In the lab, Fe3C (Pnma) shows a volume of 9.69 Å³/atom (280 K, diffraction). Within HSEsol, cementite (Fe3C) is found to have a mean atomic volume of 10 Å³ per atom. As measured, CeO2 (Fm-3m) has a zone-centre LO phonon of 585 cm⁻¹ (F1u mode). Within r²SCAN, ceria (CeO2) is found to have a maximum Gamma-point phonon wavenumber with the LO-TO correction of 542 cm^-1 and a zone-centre longitudinal optic mode frequency of 542 cm^-1.